First-principles data

Task: estimate the r²SCAN result for Sc2SiSe (space group R-3m).
Answer: mean atomic volume 21 Å^3/atom

Q: What does GGA-PBEsol give for In2Ag2Au (space group Fmm2, no. 42)?
A: The mean atomic volume is 19 Å^3/atom.

Q: What does GGA-PBEsol give for Al2Ni4TiSc (space group P4/mmm, no. 123)?
A: The mean atomic volume is 13 Å^3/atom.

Task: estimate the PET-OMat-S (machine-learned potential) result for Bi3Sb5P6Se2 (space group Cm, no. 8).
Answer: mean atomic volume 26 Å^3/atom

Task: estimate the GGA-PBEsol result for GaInAg2GeO6 (space group C2, no. 5).
Answer: mean atomic volume 14 Å^3/atom

Task: estimate the EAM (force field) result for Mo3Ta (space group Fm-3m, no. 225).
Answer: mean atomic volume 16 Å^3/atom

Task: estimate the r²SCAN result for RbInSe2 (rubidium indium diselenide) (space group C2/m, no. 12).
Answer: mean atomic volume 29 Å^3/atom
When RbInSe2 (C2/c) is measured, the volume is 32.77 Å³/atom (diffraction).

Task: estimate the GGA-PBEsol result for SnAgSiSe4 (space group C2, no. 5).
Answer: mean atomic volume 28 Å^3/atom

Q: What does GGA-PBEsol give for Zn2Rh3Sr (space group P6/mmm, no. 191)?
A: The mean atomic volume is 17 Å^3/atom.

Q: What does HSE06+D3 give for InS (indium monosulfide) (space group R-3m, no. 166)?
A: The mean atomic volume is 27 Å^3/atom.
In experiments on InS (Pnnm), the volume is 23.29 Å³/atom (diffraction).

Task: estimate the GGA-PBEsol result for BiYO2Se (space group Cmcm, no. 63).
Answer: mean atomic volume 18 Å^3/atom

Task: estimate the r²SCAN result for PtVMn4C2 (space group Immm, no. 71).
Answer: mean atomic volume 10 Å^3/atom

Q: What does PET-OMat-S (machine-learned potential) give for Na4C4P3N (space group Fmm2)?
A: The mean atomic volume is 22 Å^3/atom.

Task: estimate the PET-OMat-S (machine-learned potential) result for ZnMgSi2P4 (space group I-4, no. 82).
Answer: mean atomic volume 20 Å^3/atom

Q: What does GGA-PBEsol give for Cd3ZnTe4 (space group I-42m)?
A: The mean atomic volume is 32 Å^3/atom.

Task: estimate the r²SCAN result for Ti2CoIr3 (space group R-3m).
Answer: mean atomic volume 15 Å^3/atom